Simulation summary

At the r²SCAN level, ZrTi4Ru5 [P4/mmm] shows a worst-axis ρ0λ of 19.8 ×10⁻¹⁶ Ω m². At the r²SCAN+rVV10 level, orthorhombic Al2 P2 Rb2 S9 [Pmn21, no. 31] shows an Al-site Vzz of -1.68 ×10²¹ V/m², an EFG asymmetry (Al) of 0.87, an absolute value of the nuclear quadrupole coupling constant of aluminum of 5.95 MHz and a frequency of the uppermost Al NQR line of 1.61 MHz. According to r²SCAN, orthorhombic strontium iridium germanide (Sr2IrGe) [Amm2, no. 38] has a worst-axis ρ0λ of 79.4 ×10⁻¹⁶ Ω m². According to r²SCAN, tetragonal copper palladium germanide (Cu2PdGe) [I-4m2, no. 119] has a mean Bader effective charge QB of Cu of 0.15 e, a mean Bader effective charge QB of Pd of -0.42 e and a mean Bader effective charge QB of Ge of 0.12 e. At the r²SCAN level, Y2ZnGa8 [P4/mmm] shows an ε2 at 0.5 eV excluding the intraband (Drude) term of 146, an ε2 at 0.75 eV excluding the intraband (Drude) term of 70, an ε2 at 1 eV excluding the intraband (Drude) term of 54, an ε2 at 1.25 eV excluding the intraband (Drude) term of 45, an ε2 at 1.5 eV excluding the intraband (Drude) term of 37 and an ε2 at 2 eV excluding the intraband (Drude) term of 32. At the r²SCAN+rVV10 level, orthorhombic ordered LaSb0.75As0.25 [Cmmm, no. 65] shows a reflectance (λ = 450 nm) of 38 %, a reflectance (λ = 550 nm) of 35 %, a reflectance (λ = 633 nm) of 34 % and a reflectance (λ = 650 nm) of 34 %. At the r²SCAN+U+rVV10 level, orthorhombic C4H6MnO5 [Pna21, no. 33] shows an E_hull of 92 meV/atom and a crystal density of 2.00 g cm⁻³. At the r²SCAN level, orthorhombic C2 Ca6 Co1 N7 [P21212, no. 18] shows a separation of the two highest valence bands in the VBM spin channel of 0.00 eV. According to r²SCAN shifted to the HSE06 gap, monoclinic copper molybdenum oxide (Cu2MoO5) [C2/m, no. 12] has a refractive index at 589 nm at 10° to the c axis of 2.19, a n (E ∥ b, λ = 589 nm) of 2.26 and a principal refractive index at 589 nm (41° from a) of 2.27. At the r²SCAN level, orthorhombic strontium platinum phosphide (Sr3PtP4) [Immm, no. 71] shows a minimum P–P interatomic distance of 2.25 Å, a dNN(Pt–P) of 2.41 Å and a dNN(Sr–P) of 3.05 Å. At the r²SCAN level, wolframite-type gallium orthotantalate shows an O 2p PDOS per atom integrated over occupied states of 4.9 and a centroid of the occupied O 2p PDOS (E_VBM = 0) of -2.33 eV. At the r²SCAN level, rhombohedral intermetallic V3Fe3Al2 [R3m, no. 160] shows an ε2 at 3 eV excluding the intraband (Drude) term of 23 and an ε2 at 5 eV excluding the intraband (Drude) term of 6.8. At the r²SCAN with spin–orbit coupling level, monoclinic In1 Li1 S1 Te1 [Cc, no. 9] shows a VB spin splitting of 12 meV, a linear-in-k valence-band spin-splitting parameter of 0.30 eV Å, a conduction band spin-splitting energy of 15 meV and a spin-splitting strength α in the conduction band of 0.47 eV Å. According to r²SCAN, monoclinic trizinc diarsenate [P21/c, no. 14] has an elastic modulus c46 of -0.5 GPa. At the r²SCAN level, the Mössbauer signal from 155Gd nuclei in orthorhombic Ca1 Cu1 Gd1 S2 Se1 [Cmcm, no. 63] shows a gadolinium isomer shift δIS (rel. to source in SmPd3 matrix) of 0.55 mm/s, a Gd Mössbauer quadrupole coupling constant e²qQ of 3.05 mm/s, a Gd-site Vzz of 6.94 ×10²¹ V/m² and an EFG asymmetry (Gd) of 0.32. According to r²SCAN+rVV10, monoclinic rubidium neptunium plutonium sulfide (Rb2NpPu2S6) [C2/m, no. 12] has a Pu 5f PDOS per atom integrated over occupied states of 5.3, a centroid of the occupied Pu 5f PDOS (E_VBM = 0) of -0.61 eV, a S 3p PDOS per atom integrated over occupied states of 4.6 and a centroid of the occupied S 3p PDOS (E_VBM = 0) of -2.67 eV. At the r²SCAN level, rhombohedral intermetallic Sc2NiZn16 [R3m, no. 160] shows a B0 of 102 GPa. According to r²SCAN+U, trigonal cesium vanadium molybdenum oxide (CsVMo2O8) [P-3m1, no. 164] has a ΘCW of -13 K. At the r²SCAN+U level, Fe2Cr(PO4)3 [R-3c] shows an in-plane (ab) electron effective mass of 8.8 m₀ and an effective mass of electrons along the crystallographic c axis of 3.6 m₀. According to r²SCAN, rhombohedral aluminum titanium nitride (Al2Ti5N3) [R-3m, no. 166] has an electronic density of states at the Fermi level N(EF) of 0.53 per eV per atom. According to r²SCAN+U, tetragonal rubidium copper mercury fluoride (Rb2CuHgF6) [I4/mmm, no. 139] has an E_hull of 0.0 meV/atom, a crystal density of 5.59 g cm⁻³ and a formation enthalpy with spin-orbit coupling of -2.295 eV atom⁻¹. According to r²SCAN, orthorhombic niobium oxide phosphate [Pnma, no. 62] has a cell volume per atom of 13.1 Å3/atom. Experimentally, NbO(PO4) (Pnma) has a volume of 14.25 Å³/atom (diffraction). According to r²SCAN, cubic intermetallic Y3Al [Pm-3m, no. 221] has a site-resolved magnetic moment (Y) of 0.33 μB and a site-resolved magnetic moment (Al) of -0.06 μB. According to r²SCAN, monoclinic intermetallic ScZr2Zn [Cm, no. 8] has a dNN(Sc–Zn) of 2.82 Å and a dNN(Zr–Zn) of 2.83 Å.